Calculated properties

trigonal ordered FeSe₀.₅Te₀.₅ in P3m1 was studied in LDA (VWN), where its density of states within about 0.2 eV of the Fermi level equals 1.665 states/eV per atom, its mean Fermi velocity equals 1.061 10⁵ m/s and its largest spin moment on one atom equals 2.605 μB.

Within PET-OMat-S (machine-learned potential), PtCu5 in Pmmm is found to have a shear modulus (Hill average) of 49.83 GPa and a Young's modulus (Hill average) of 135.1 GPa.

monoclinic AlB₄N₃As₂ in Cm (at 2 GPa) was studied in r²SCAN+D3(BJ), where its volume equals 12.6 Å³ per atom.

monoclinic WTeMo₂O₁₂ in Cm (-0.5% biaxial strain in the (001) plane) was studied in optB88-vdW (remark: doubtful: the gap is so narrow that the bands may be inverted), where its hole mass (harmonic mean over directions) equals 1.707 m_e.

Within DFT-PBEsol, tetragonal ordered Zr₀.₂₅Ti₀.₇₅O₂ in P-4m2 (+1.5% uniaxial strain along [110]) is found to have a volume of 12.1 Å³ per atom.

B2 YMg was studied in LDA (VWN), where its density of states within about 0.2 eV of the Fermi level equals 1.246 states/eV per atom and its mean Fermi velocity equals 2.858 10⁵ m/s.

rhombohedral LuInGa₂O₆ in R3 was studied in DFT-PBE, where its energy of formation equals -2.16 eV per atom.

Within optB88-vdW, orthorhombic ordered W₀.₅Mo₀.₅S₂ in Pmma (at 2 GPa) is found to have a hole mass (harmonic mean over directions) of 0.620 m_e.

Sn4C3Ge in P-43m was studied in MACE-MPA-0 (machine-learned potential), where its volume equals 19.2 Å³ per atom.

Experiment gives unstrained Cr2N (P-31m) a band gap of 0 eV (metallic, no gap). Within DFT (LDA), β-Cr₂N in P-31m (+0.75% biaxial strain in the (0001) plane) is found to have a calculated band gap of 0.00 eV.

Within DFT-PBEsol, rhombohedral Sc₂BiFeO₆ in R3 is found to have a volume of 12.1 Å³ per atom.

Within HSE06@PBE, rhombohedral ordered Rb₀.₅Li₀.₅TaO₃ in R3 (on the lattice of KLiTa2O6) is found to have a calculated smallest direct gap of 4.629 eV.

Experiment gives LiCuO (I4/mmm) a = 8.514, c = 3.809 Å (diffraction). Within DFT-PBEsol, LiCuO in I4/mmm is found to have a density of 4.309 g/cm³, a mean distance to the nearest neighbour of 1.869 Å, a lattice constant a of 8.351 Å, a lattice constant c of 3.823 Å and a mean distance from the Li site to its 4 nearest neighbours of 1.980 Å.

In the lab, unstrained WO3 (monoclinic, P21/c) shows a band gap of 2.8 eV. ReO3-type WO₃ (-3% uniaxial strain along [110], other dimensions held) was studied in GW (G0W0@PBE), where its calculated band gap equals 1.04 eV.

Within AM05, tetragonal CuGaSn in I4mm is found to have a density of states within about 0.2 eV of the Fermi level of 0.390 states/eV per atom and a mean Fermi velocity of 11.48 10⁵ m/s.

Within SevenNet-l3i5 (machine-learned potential), monoclinic ordered Ga₀.₅Al₀.₅N in Cm (Cm order with 56% unlike pairs) is found to have an energy relative to the Cm order with 50% unlike pairs of -0.163 meV/atom.

Within DFT-PBE, rhombohedral GeSi₁₃ in R3m is found to have a lattice constant a of 3.880 Å, a lattice constant c of 66.50 Å, a density of 2.516 g/cm³, a mean distance to the nearest neighbour of 2.370 Å, a shortest distance from Ge to its first shell of neighbours of 2.392 Å and a longest distance from Ge to its first shell of neighbours of 2.423 Å.

orthorhombic CSi₇ in Amm2 was studied in DFT (LDA), where its volume equals 16.9 Å³ per atom.

Li2PbHfSe4 in Pmm2 (at 1 GPa) was studied in DFT-PBEsol, where its mean electron mass equals 0.40 electron masses.

Within DFT (LDA), In3GaSe4 in P3m1 is found to have a shear modulus (Hill average) of 15.31 GPa, a Young's modulus (Hill average) of 39.15 GPa, an elastic constant C11 of 75.98 GPa, an elastic constant C12 of 24.20 GPa and an elastic constant C13 of 12.33 GPa.

Within r²SCAN+D3(BJ), orthorhombic ordered Sn₀.₅Si₀.₂₅Ge₀.₂₅O₂ in Pmmm (-0.5% uniaxial strain along [100]) is found to have a mean electron mass of 0.26 electron masses.

Within PBEsol+D3(BJ), GaAl2N3 in I-4m2 (remark: without LO-TO splitting) is found to have a top optical phonon of 780 cm⁻¹.

Within DFT-PBE, tetragonal Sr₃Hf₂SnO₉ in P4/mmm (+3.6% shear strain between [110] and [001]) is found to have a hole mass (harmonic mean over directions) of 1.349 m_e, an energy relative to the unstrained cell of 4.633 meV/atom and a shear stress of 2.934 GPa.

rhombohedral CoNiSi₄ in R-3m (-2.4% biaxial strain in the (11-20) plane) was studied in DFT-PBE, where its density of states within about 0.4 eV of the Fermi level equals 0.212 states/eV per atom, its energy relative to the unstrained cell equals 15.95 meV/atom and its mean in-plane stress, positive in tension equals -8.480 GPa.

Within DFT-PBE, B2 LaMg in Pm-3m (-0.5% biaxial strain in the (110) plane) (remark: without LO-TO splitting) is found to have a top optical phonon of 198 cm⁻¹.

Hf2TiVO8 in Cm (+3.6% biaxial strain in the (001) plane, other dimensions held) was studied in DFT-PBEsol (remark: doubtful), where its energy relative to the unstrained cell equals 28.94 meV/atom.

Al4Te2SeS in Pm (+1% biaxial strain in the (100) plane, other dimensions held) was studied in DFT (LDA), where its hole mass (harmonic mean over directions) equals 1.540 m_e.

Within MEAM (force field), MnFe2Co2Ni7 in Amm2 (-2.4% biaxial strain in the (001) plane) is found to have an energy relative to the unstrained cell of 14.22 meV/atom and a mean in-plane stress, positive in tension of -8.573 GPa.

Within PET-OMAD-S (machine-learned potential), orthorhombic Zn₂AgBiO₄ in Pmc2₁ is found to have a volume of 13.4 Å³ per atom.

cubic PdMg₂ in Fm-3m was studied in PET-MAD-S 1.6 (machine-learned potential), where its volume equals 20.7 Å³ per atom.

Within DFT (r2SCAN), trigonal GaBNAs in P3m1 is found to have a density of states within about 0.2 eV of the Fermi level of 0.201 states/eV per atom and a mean Fermi velocity of 10.50 10⁵ m/s.

Within DFT (r2SCAN), monoclinic ordered AlP₀.₇₅As₀.₂₅ in Cm (-3.6% uniaxial strain along [010]) is found to have a calculated smallest direct gap of 1.741 eV.